Calculated properties

compound; symmetry; case; method; remark; result; expt.
Cs2YAgF6; Fm-3m; +3% biaxial strain in the (110) plane; r2SCAN; doubtful; hole effective mass (harmonic mean over directions) 2.520 m0; -
ordered Cd₀.₇₅Zn₀.₂₅Se; P3m1; -1.5% (0001) biaxial strain; PBE; -; "hole effective mass (harmonic mean over directions) 0.213 m0; E_strain 3.178 meV/atom; average of the two in-plane principal stresses (tension taken as positive) -1.236 GPa"; -
Ti₂SrCaO₆; Amm2; -3% (001) biaxial strain, out-of-plane dimension fixed; LDA; -; "hole effective mass (harmonic mean over directions) 1.101 m0; E_strain 33.00 meV/atom; average of the two in-plane principal stresses (tension taken as positive) -16.70 GPa"; -
Li₂SbNbO₆; R3̄; -; PBEsol; -; hole effective mass (harmonic mean over directions) 2.093 m0; -
TaLuO₄; I4̄m2; -; r2SCAN; -; hole effective mass (harmonic mean over directions) 2.550 m0; -
ZrO2; P42/nmc; -; AM05; doubtful; hole effective mass (harmonic mean over directions) 1.536 m0; -
NbTaY₂O₈; C2; -; PBEsol; -; hole effective mass (harmonic mean over directions) 1.786 m0; -
SnZr₂HfO₈; Amm2; applied [001]–[100] shear of +6.75%; PBEsol; doubtful; hole effective mass (harmonic mean over directions) 2.442 m0; -
ordered CdSe₀.₂Te₀.₈; R3m; -; AM05; -; hole effective mass (harmonic mean over directions) 0.139 m0; -
Al₂GaScN₄; Pm; +1.6% (001) biaxial strain, out-of-plane dimension fixed; mBJ; doubtful; hole effective mass (harmonic mean over directions) 3.785 m0; -
Pb2AlNbO6; P4/mmm; -; PBE; -; hole effective mass (harmonic mean over directions) 0.486 m0; -
SnTi₂Pb₃O₉; Pm; -0.8% strain applied along the [010] axis; PBE; doubtful; hole effective mass (harmonic mean over directions) 0.699 m0; -
Zr₂PbBaO₆; Pmm2; +3% (001) biaxial strain; PBE+SOC; doubtful; hole effective mass (harmonic mean over directions) 1.624 m0; -
ZrGeO₄; P4̄m2; -; LDA; doubtful; hole effective mass (harmonic mean over directions) 1.470 m0; -
PbGeBr4; C2/m; -; WC; doubtful; hole effective mass (harmonic mean over directions) 1.620 m0; -
ScGa₂BN₄; P3m1; -; optB88-vdW; -; hole effective mass (harmonic mean over directions) 0.707 m0; -
KBiSn2O6; Fm-3m; -; PBEsol; doubtful; hole effective mass (harmonic mean over directions) 1.273 m0; -
GaP; -; -; revPBE; -; hole effective mass (harmonic mean over directions) 0.222 m0; hole mass = 0.6 m_e (single value)
InScO₃; R32; -; revPBE; -; hole effective mass (harmonic mean over directions) 1.447 m0; -
ZrCoBi; F-43m; -; PBEsol; -; hole effective mass (harmonic mean over directions) 1.189 m0; -
SnSi5C6; P3m1; +1.5% biaxial strain in the (0001) plane; GFN1-xTB (tight binding); -; "hole effective mass (harmonic mean over directions) 1.325 m0; E_strain 7.774 meV/atom; average of the two in-plane principal stresses (tension taken as positive) 6.995 GPa"; -
AlCuO₂; R3m; pressure: 4.5 GPa; PBE+D3(BJ); doubtful; hole effective mass (harmonic mean over directions) 2.165 m0; AlCuO2 (delafossite 3R, R-3m) at ambient pressure: hole mass = 0.6 m_e (single crystal, in the basal plane, 300 K, ARPES)
GaIn2BP4; Pm; +1.5% shear strain between [010] and [001]; PBE; doubtful: the gap is so narrow that the bands may be inverted; hole effective mass (harmonic mean over directions) 0.175 m0; -
In₂PI; P6̄m2; pressure: 1 GPa; PBE+D2; doubtful; hole effective mass (harmonic mean over directions) 0.726 m0; -